Formula & Symmetry & System & experiment & Functional & Remark & Result \\
\hline
CsScTe2 & P6_3/mmc & - & - & DFT-PBEsol & - & volume 34.5 Å³/atom \\
Zr2V2Ge3 & C2/m & - & - & PET-OMAD-S (machine-learned potential) & - & formation energy -0.42 eV/atom \\
C54 TiGe2 & Fddd & -0.5% biaxial strain in the (010) plane & unstrained TiGe2 (Fddd): volume = 15.97 Å³/atom (diffraction) & hybrid DFT (HSE06) & - & volume 15.6 Å³/atom \\
Cu2MnSiSSe3 & Cm & - & - & DFT (r2SCAN) & - & density 4.787 g/cm³; mean distance to the nearest neighbour 2.273 Å; lattice constant a 7.860 Å; lattice constant b 7.882 Å; lattice constant c 6.623 Å; β of the conventional cell 125.9 ° \\
PtPd2Au & P4/mmm & +1% biaxial strain in the (001) plane & - & r2SCAN+SOC & - & density of states within about 0.2 eV of the Fermi level 1.254 states/eV per atom; mean Fermi velocity 2.717 10⁵ m/s; mean in-plane stress, positive in tension 1.328 GPa \\
Sr3Ga3Ge2TaO14 & P321 & +1% biaxial strain in the (0001) plane & - & hybrid DFT (HSE06) & - & calculated smallest direct gap 5.400 eV; energy relative to the unstrained cell 1.355 meV/atom; mean in-plane stress, positive in tension 1.566 GPa \\
CO & Pnma & at 0.5 GPa & - & HLE17 & - & median energy of the optical transitions 10.83 eV \\
AgYF4 & P4/mmm & - & - & DFT-PBEsol & - & mean electron effective mass 0.55 m_e \\
Na2MnSiSe4 & P-4 & -0.5% biaxial strain in the (100) plane & - & GW (G0W0 from r2SCAN) & - & calculated smallest direct gap 3.162 eV \\
Heusler FeCo2Ge & Fm-3m & +2% biaxial strain in the (001) plane & unstrained FeCo2Ge (full-Heusler, Fm-3m): saturation moment per atom = 1.435 μB & mBEEF & - & net magnetic moment 1.50 μB/atom \\
CdAlSbTe & R3m & - & - & DFT-PBEsol & - & shear modulus (Hill average) 20.92 GPa; Young's modulus (Hill average) 54.67 GPa; elastic constant C11 77.88 GPa; elastic constant C12 32.10 GPa; elastic constant C13 29.11 GPa \\
B27 TiSi & - & +2.25% shear strain between [001] and [010] & - & WC & - & density of states within about 0.2 eV of the Fermi level 0.313 states/eV per atom \\
KSbCl4 & C2/m & - & - & SevenNet-0+D3(BJ) (machine-learned potential) & - & bulk modulus 17 GPa \\
CsTlZn2Sb2 & P-3m1 & - & - & MACE-MPA-0 (machine-learned potential) & - & bulk modulus 26 GPa \\
ReSn3S2Se6 & P3m1 & - & - & r2SCAN-L & doubtful: it includes the strain energy of another functional's geometry & formation energy -0.31 eV/atom \\
Mn3Al & P6_3/mmc & - & - & DFT-PBEsol & not the ground state & density 6.950 g/cm³; mean distance to the nearest neighbour 2.447 Å; lattice constant a 5.087 Å; lattice constant c 4.089 Å; mean distance from the Al site to its 12 nearest neighbours 2.553 Å \\